C4H16Fe3N4Se4 (C2/c): theory against experiment

Volume: calculated: r²SCAN+rVV10 10.67 Å³/atom | expt.: 10.92 Å³/atom (90 K, diffraction)